1. VCuCl2F (C2/m): PBEsol (remark: doubtful: it relaxed to a cell whose proportions differ from the given one's by over 8%) magnetization M 0.00 μB/atom
2. corundum-type indium oxide (R-3c), +2.4% biaxial strain in the (0001) plane: HSE06@PBE theoretical minimum direct energy gap 2.223 eV; vs lab value: unstrained In2O3 (cubic, Ia-3): band gap = 2.8 eV (direct)
3. palladium disulfide, isolated sheet: WC E_vac − E_VBM 5.58 eV
4. In2GaAl3N6 (Cm), +3% shear strain between [100] and [010]: HSE06@PBE theoretical band gap 2.77 eV
5. Ni3In2Sb2 (C2/m), +3% biaxial strain in the (001) plane: PBEsol mean atomic volume 18.3 Å³ per atom
6. FeB-type HfSi (Pnma): PBEsol mean atomic volume 16.8 Å³ per atom; vs lab value: volume = 16.97 Å³/atom (diffraction)
7. La2InAl2Sb (Imm2): PET-OMat-S (machine-learned potential) (remark: without LO-TO splitting) highest Γ-point phonon frequency 335 cm-1
8. Co3NiSi8 (Pm-3m), at 12 GPa: PBE mean atomic volume 12.1 Å³ per atom
9. Ga4AsSb3 (P-43m): PBEsol G_VRH 32.72 GPa, Young's modulus (Voigt–Reuss–Hill average) 81.89 GPa, elastic stiffness coefficient c11 85.88 GPa, elastic stiffness coefficient c12 39.45 GPa, elastic stiffness coefficient c44 41.17 GPa
10. LaEuP2O8 (I-4m2), +1% biaxial strain in the (110) plane: PBEsol mean atomic volume 13.2 Å³ per atom
11. MgLiSn (F-43m): PBE bulk modulus B 34 GPa
12. antiperovskite Sc3AlC (Pm-3m): r2SCAN (remark: doubtful) near-Fermi-level density of states (DOS, window half-width ≈ 0.2 eV) 0.133 states/eV per atom
13. tausonite (strontium titanate): LDA (remark: doubtful) lowest zone-center optical phonon frequency (negative if imaginary) 61.37 cm-1
14. TaNb3P4 (P1), P1 order with 50% unlike pairs: PBE ΔEf -1.02 eV atom⁻¹
15. wurtzite indium nitride, -0.75% biaxial strain in the (0001) plane: GFN1-xTB (tight binding) mean atomic volume 17.3 Å³ per atom; vs lab value: unstrained InN (P63mc): volume = 15.39 Å³/atom (diffraction)
16. Ba3Sn2Te7 (I4/mmm): PBEsol near-Fermi-level density of states (DOS, window half-width ≈ 0.4 eV) 0.354 states/eV per atom
17. ZrTiTa2Si2 (Amm2), at 6 GPa: LDA mean atomic volume 15.7 Å³ per atom
18. RbNaO (P4/nmm): MACE-MPA-0 (machine-learned potential) lowest zone-center optical phonon frequency (negative if imaginary) -135.1 cm-1
19. lanthanum yttrium oxide (P3m1): LDA (remark: doubtful) mh* (harmonic average over directions) 1.057 mₑ
20. HfCo2 (Fd-3m): optB88-vdW (remark: doubtful) mean atomic volume 13.3 Å³ per atom; vs lab value: volume = 13.68 Å³/atom (diffraction)
21. cooperite (platinum(II) sulfide), +1% biaxial strain in the (100) plane: PBEsol mean atomic volume 18.5 Å³ per atom; vs lab value: unstrained PtS (P42/mmc): volume = 18.36 Å³/atom (diffraction)
22. pyrite-type silica, at 8 GPa: optB88-vdW mean atomic volume 7.4 Å³ per atom; vs lab value: SiO2 (P3221) at ambient pressure: volume = 12.56 Å³/atom (298 K, diffraction)
23. Sn2S3Te (P3m1), -1.2% biaxial strain in the (0001) plane: PBE+D3(BJ) strain along the (0001) plane normal 1.063 %
24. Ba2RuNbO6 (P4/mmm): PBE theoretical density 6.879 g/cc, mean nearest-neighbour distance 2.175 Å, lattice constant a 4.102 Å, c 8.100 Å, ⟨d⟩ from the Ru site to its 6 NNs 2.061 Å